Calculated properties

At the HSEsol+SOC level, ordered Mg₀.₂Cd₀.₈Te (No. 160) (uniaxial [1-100] strain of +2.25%, laterally clamped) shows a calculated Eg of 1.21 eV.

At the MACE-MPA-0 (machine-learned potential) level, Co1 Cu1 Pt1 (No. 129) (remark: without LO-TO splitting) shows a highest Γ-point phonon frequency of 221 cm-1.

According to OFR2, TiSnTe6 (Pm) has a calculated Eg of 0.00 eV.

At the HSE06 hybrid DFT level, Ag1 O2 Sr1 (No. 123) shows a density of states within about 0.2 eV of the Fermi energy of 0.126 states/eV per atom, a polycrystalline shear modulus in the Voigt-Reuss-Hill approximation of 50.93 GPa, a Hill Young's modulus EH of 131.0 GPa, a C11 of 267.5 GPa, a C12 of 114.8 GPa and a C13 of 24.36 GPa.

According to HSE06 hybrid DFT, Ba2LaTaO6 (R-3) (+2.4% biaxial strain in the (10-10) plane) has a calculated min. direct gap of 5.162 eV, a strain energy per atom of 6.863 meV/atom and an avg. in-plane stress (+ = tension) of 3.788 GPa.

At the DFT (PBEsol) level, Cl2 Pb1 Si1 Sr2 (No. 15) (remark: doubtful: it relaxed to a cell whose proportions differ from the given one's by over 8%) shows a transverse elastic wave velocity in the polycrystal of 1.267 km/s and an elastic Debye temperature θD of 136.5 K.

At the PET-OMAD-S (machine-learned potential) level, zirconium trialuminide (No. 166) shows a C44 of 52.96 GPa, a highest Gamma-point phonon wavenumber of the calculated cell of 320.2 cm-1, a Poisson's ratio from the Hill-averaged bulk and shear moduli of 0.246, an isotropic aggregate VP of 6.397 km/s, a transverse elastic wave velocity in the polycrystal of 3.713 km/s and an elastic Debye temperature θD of 478.2 K. Measurements on ZrAl3 (I4/mmm) find a Poisson's ratio of 0.19 (single crystal) and a Debye temperature of 575 K (from elastic constants, from measured room-temperature elastic constants).

At the PBEsol+SOC level, Pt1 Zn2 (No. 164) shows a density of states within about 0.2 eV of the Fermi energy of 0.420 states/eV per atom.

At the DFT (PBEsol) level, ordered Hf₁.₅Ti₀.₅CSi (No. 156) shows a calculated Eg of 0.00 eV.

According to DFT (PBEsol), Li1 Rh1 S2 (No. 166) (remark: without LO-TO splitting) has a highest Γ-point phonon frequency of 318 cm-1.

At the r2SCAN+D4 level, Ac1 Cs1 Se1 Te1 (No. 160) (+1% [11-20] uniaxial strain) shows a volume of 42.5 A^3/atom.

According to HSE06 hybrid DFT, Ga5PSb4 (Cm) has a calculated min. direct gap of 0.782 eV and a hole conductivity effective mass (directional harmonic mean) of 0.104 m_e.

At the r2SCAN-L level, Al5 Hf1 Ta1 Ti1 (No. 123) shows a volume of 16.5 A^3/atom.

At the r2SCAN meta-GGA level, Ba1 Ra1 Se3 Sr1 (No. 12) (remark: doubtful) shows an electron effective mass m* of 0.42 m_e.

According to TASK, B2 Ge1 Mg1 N4 (No. 121) (+1.2% [100] uniaxial strain) has a calculated min. direct gap of 4.309 eV.

According to DFT (PBEsol), H2 Hf1 Se1 (No. 160) has a volume of 11.6 A^3/atom.

According to r2SCAN+D4, Ag2 O7 P2 (No. 12) (under +1.12% shear between [001] and [010]) (remark: doubtful: the gap is so narrow that the bands may be crossed or inverted) has a calculated min. direct gap of 0.265 eV.

At the HSE06 hybrid DFT level, zinc-blende GaSb (F-43m) (+2.4% biaxial strain in the (111) plane) shows a calculated Eg of 0.39 eV. Experiment gives unstrained GaSb (zinc blende, F-43m) a band gap of 0.81 eV (0 K, temperature-dependent photoluminescence).

According to r2SCAN meta-GGA, MgSc2CAs (P4/mmm) (on the lattice of MgSc2CSb) has a calculated Eg of 0.00 eV.

According to r2SCAN meta-GGA, Mg1 Pb1 Sn1 Te3 (No. 44) has an enthalpy of formation of -0.56 eV atom⁻¹.

According to r2SCAN meta-GGA, ordered CdS₀.₅Se₀.₂₅Te₀.₂₅ (No. 119) (under 1.5 GPa pressure) has a calculated Eg of 0.00 eV.

According to optB86b-vdW, Na5 Sn2 (No. 166) has an enthalpy of formation of -0.21 eV atom⁻¹.

At the r2SCAN meta-GGA level, Mg2Zn3Se4Te (Imm2) shows an εs of 8.6.

At the PET-OMat-S (machine-learned potential) level, Cl6 In2 La1 Rb1 (No. 146) ((10-10) in-plane biaxial strain of -0.8%) shows a strain energy per atom of 0.158 meV/atom and an avg. in-plane stress (+ = tension) of -0.083 GPa.

At the rVV10 level, Ca1 Ge1 I4 (No. 12) shows a volume of 38.3 A^3/atom.

At the DFT (PBEsol) level, Ga2 N1 P1 (No. 160) (remark: doubtful) shows an electron-phonon resistivity at 300 K of 55.6 μΩ-cm.

At the r2SCAN+D3(BJ) level, Bi1 F1 Te1 (No. 156) (-0.8% [11-20] uniaxial strain) shows a frequency of the lowest Γ-point optical mode (negative values denote imaginary frequencies) of 75.25 cm-1.

At the DFT-LDA level, Al1 Co1 Ge1 (No. 129) ((110) in-plane biaxial strain of +1%) shows a total magnetic moment per atom of 0.12 Bohr magnetons per atom.

At the r2SCAN meta-GGA level, hcp nickel (No. 194) (remark: without LO-TO splitting) shows a highest Γ-point phonon frequency of 290 cm-1.

According to r2SCAN meta-GGA, L12 TaIr₃ has a length of lattice vector a of 3.898 Å, a density ρ of 21.24 g cm⁻³, a mean nearest-neighbour (NN) spacing of 2.756 Å, a shortest Ir–X distance (X in the first shell) of 2.756 Å and a longest center-to-vertex distance in the Ir coordination polyhedron of 2.756 Å. As measured, TaIr3 (Pm-3m) has a = 3.886 Å (diffraction) and a density of 20.6 g/cm³ (approximate).

At the PET-OMAD-S (machine-learned potential) level, ordered PbS₀.₂₅Se₀.₅Te₀.₂₅ (No. 160) (under 3 GPa pressure) shows a frequency of the lowest Γ-point optical mode (negative values denote imaginary frequencies) of 42.06 cm-1.

According to DFT (PBEsol), Na2 P1 Se4 Tl1 (No. 121) (remark: doubtful: the cell is unstable against strain in DFT) has a C11 of 43.84 GPa, a C12 of 17.21 GPa, a C13 of 13.94 GPa, a C33 of 28.20 GPa and a C44 of 0.37 GPa.